DFT (r2SCAN) gives zinc blende PbS a cell volume per atom of 36 A^3/atom. Experimentally, PbS (Fm-3m) has a volume of 25.86 Å³/atom (120 K, diffraction).
PET-OMat-S (machine-learned potential) gives AgZn2I5 (space group P1) (at 1.5 GPa) (remark: doubtful: it relaxed to a cell whose proportions differ from the given one's by over 8%) a cell volume per atom of 35 A^3/atom.
rVV10 gives GaAsSe4 (space group P-42c) a cell volume per atom of 30 A^3/atom.
DFT-PBEsol predicts that GaSrN (space group P4/nmm, no. 129) (-1% uniaxial deformation along [100]) has a cell volume per atom of 18 A^3/atom.
hybrid DFT (HSE06) gives GaCuPd2 (space group P4/mmm, no. 123) a cell volume per atom of 14 A^3/atom.
HSE03 gives TaLuS4 (space group P2/c, no. 13) a cell volume per atom of 21 A^3/atom.
DFT (r2SCAN) gives Pt5Zr (space group Cmmm, no. 65) a cell volume per atom of 16 A^3/atom.
r2SCAN+D3(BJ) predicts that BiRhI6 (space group C2) (-1.5% uniaxial strain along [100]) has a cell volume per atom of 39 A^3/atom.
HSE12s predicts that Mg2TiGeSe6 (space group R3) has a cell volume per atom of 22 A^3/atom.
SevenNet-l3i5 (machine-learned potential) gives Sn2HfBa3O9 (space group P-3m1, no. 164) a cell volume per atom of 15 A^3/atom.
PET-OMAD-S (machine-learned potential) predicts that Ru2Nb2TiN5 (space group P3m1, no. 156) has a cell volume per atom of 10 A^3/atom.
rigid-ion Morse (force field) predicts that Zn2MgO3 (space group I4/mmm, no. 139) (under 6 GPa) has a cell volume per atom of 9 A^3/atom.
DFT (LDA) predicts that GaPdSc (space group P-6m2, no. 187) has a cell volume per atom of 16 A^3/atom.
PET-OMat-S (machine-learned potential) predicts that Cu4PtLa (space group F-43m, no. 216) has a cell volume per atom of 16 A^3/atom.
MACE-MPA-0 (machine-learned potential) predicts that orthorhombic BaGeO3 has a cell volume per atom of 18 A^3/atom.
AM05 predicts that V (space group Fd-3m, no. 227) has a cell volume per atom of 13 A^3/atom. In experiments on V (Im-3m), the volume is 13.88 Å³/atom (diffraction).